Computed values

rhombohedral Li2MgMn3O8 (R-3m), neutral Vac_Li, 56-atom cell; r2SCAN meta-GGA; total magnetic moment per cell: 35 μ_B; maximum site-projected spin moment: 2.572 μ_B
monoclinic ordered Ba0.75Sr0.25ZrO3 (Pm); rigid-ion Morse (force field) (remark: doubtful); incompressibility: 181 GPa
monoclinic WMo2VS8 (Cm), neutral W_Mo (site 1 of 2), 24-atom cell; GFN1-xTB (tight binding); DOS within ~0.4 eV of E_F: 0.419 states/eV per atom
AgAl (R-3m), (11-20) surface, 8.8 Å film; DFT (PBEsol); specific surface energy: 1.1 J m⁻²
orthorhombic ordered Zn0.25Cd0.75 (Immm); DFT (PBEsol); volumetric mass density: 8.191 g/cm3; ⟨d_NN⟩: 2.796 Å; cell length a: 2.877 Å; length of lattice vector b: 4.630 Å; lattice parameter c: 12.26 Å; average distance from Zn to its 12 nearest neighbors: 3.064 Å
orthorhombic BaPbHfZrO6 (Pmmm); r2SCAN meta-GGA (remark: doubtful: the cell and its end members may not have kept one structure); formation energy referenced to the P4/mmm phases of BaPbHf2O6 and BaPbZr2O6: 0.033 meV atom⁻¹
(111) cubic nickel surface (Fm-3m), 5.9 Å film; DFT-LDA; WF: 5.5 eV [measured: work function 5.24 eV (single crystal, (111) face, recommended from several methods)]
TiSnS4 (C2/m), sheet, 1 layer; rev-vdW-DF2 (remark: doubtful); WF: 6.5 eV
Li4SeS3 (P3m1); PET-OMat-S (machine-learned potential); ΔH_f: -0.9 eV/atom
stannite Cu2CdGeSe4 (I-42m), (100) surface, 11.5 Å film; r2SCAN meta-GGA (remark: doubtful: it includes the strain energy of another functional's geometry); specific surface energy: 0.7 J m⁻²
monoclinic GeCSi10 (Cm); DFT (PBEsol); ΔH_f: 0.2 eV/atom
α-gallium sesquioxide; HSE06@PBE; theoretical widest gap in the density of states around E_F: 4.428 eV; theoretical energy gap between occupied and unoccupied states: 4.428 eV [measured: band gap 5.1 eV (α, corundum)]
sodium bismuth disulfide, (11-20)-cut slab, about 8 Å thick ({110} on the underlying cubic axes), with Ti for the outermost Bi; LAK; theoretical bandgap: 0.0 eV
(11-20) rhombohedral Cs2TiCl3Br3 surface (R3m), 11.1 Å film; DFT (PBEsol); ⟨d_NN⟩: 2.660 Å; vertical distance between the film's topmost and bottommost nuclei: 10.92 Å; shortest interatomic distance: 2.287 Å
MoNiP (P-62m); DFT (PBE); cell length a: 5.857 Å; lattice parameter c: 3.747 Å [measured: a = 5.861, c = 3.704 Å (diffraction)]
zirconium(III) nitride, (10-10)-cut slab, about 8 Å thick, with As for the outermost N; DFT-LDA; WF: 5.1 eV
NbMo3S3Se2Te3 (Pm); PBE+D3(BJ); formation energy referenced to the Pm phases of Mo4S3Se2Te3 and Nb4S3Se2Te3: 15.15 meV atom⁻¹
WMoSSe3 (P3m1), neutral S vacancy (next to 3 Mo), 36-atom cell; rev-vdW-DF2; average outward displacement of the defect's nearest neighbors: 0.025 Å; maximum host-atom displacement: 0.121 Å
orthorhombic ordered Ba0.5Sr0.5FCl (Imma), Se_Cl (9-fold site), 1 in 8; DFT (PBE); cell length a: 6.080 Å; length of lattice vector b: 6.154 Å; lattice parameter c: 14.51 Å; average bond length at the dopant site (9 nearest neighbors): 3.260 Å; atomic volume change ΔΩ/Ω_0: 1.492 %
rhombohedral ordered InSe0.5S0.5 (R3m), ultrathin sheet, 4 layers; optB88-vdW (remark: doubtful); E_vac − E_CBM: 5.7 eV
trigonal ordered In0.125Ga0.875Se0.875S0.125 (P3m1), neutral Vac_Se (site 1 of 7), 48-atom cell; PBE+D3(BJ); average outward displacement of the defect's nearest neighbors: -0.367 Å; maximum host-atom displacement: 0.368 Å
Al3InP4 (P-43m); r2SCAN+rVV10 (remark: doubtful: it includes the strain energy of another functional's geometry); formation energy referenced to the F-43m phases of InP and AlP: 10.55 meV atom⁻¹
trigonal MgHg2N2 (P-3m1), neutral Vac_Hg, 35-atom cell; r2SCAN meta-GGA; DOS within ~0.4 eV of E_F: 0.435 states/eV per atom
(111) α-elemental iron surface, 14.6 Å film; PET-OMat-S (machine-learned potential); specific surface energy: 2.8 J m⁻² [measured: Fe (δ, Im-3m): mean surface energy 2.22 J/m² (high temperature, printed temperature unit doubtful)]
monoclinic In2Ga4Se3S3 (Cm), ultrathin sheet, 2 layers; DFT-LDA (remark: doubtful); ionisation energy: 6.0 eV
TaSi3C4 (P3m1), In substituting for Si (site 2 of 3), 1 in 12; DFT (PBEsol) (remark: doubtful); DOS within ~0.4 eV of E_F: 0.247 states/eV per atom
NbWS2Se2 (Cm), sheet, 1 layer; PBE+D3(BJ); ⟨d_NN⟩: 2.464 Å; thickness excluding van der Waals radii: 3.282 Å; cell length a: 3.307 Å; length of lattice vector b: 5.736 Å
(001) rock salt silver monochloride surface, 8.4 Å film; HSE06@PBE; theoretical bandgap: 2.6 eV [measured: bulk AgCl (rock salt, Fm-3m): band gap 3.25 eV (indirect)]
1T-TiSe2 (P-3m1), sheet, 2 layers; PBE+D3(BJ); WF: 5.3 eV
monoclinic ordered Hf0.5Ti0.5SSe (Pm), ultrathin sheet, 2 layers; r2SCAN+rVV10; E_vac − E_CBM: 5.6 eV
PtSSe (P3m1); DFT-LDA (remark: doubtful: it includes the strain energy of another functional's geometry); ΔH_f: -0.5 eV/atom
monoclinic ordered LuTa0.5Nb0.5O4 (P2), neutral Vac_O (site 4 of 4), 24-atom cell; r2SCAN0; theoretical widest gap in the density of states around E_F: 3.428 eV; theoretical energy gap between occupied and unoccupied states: 2.570 eV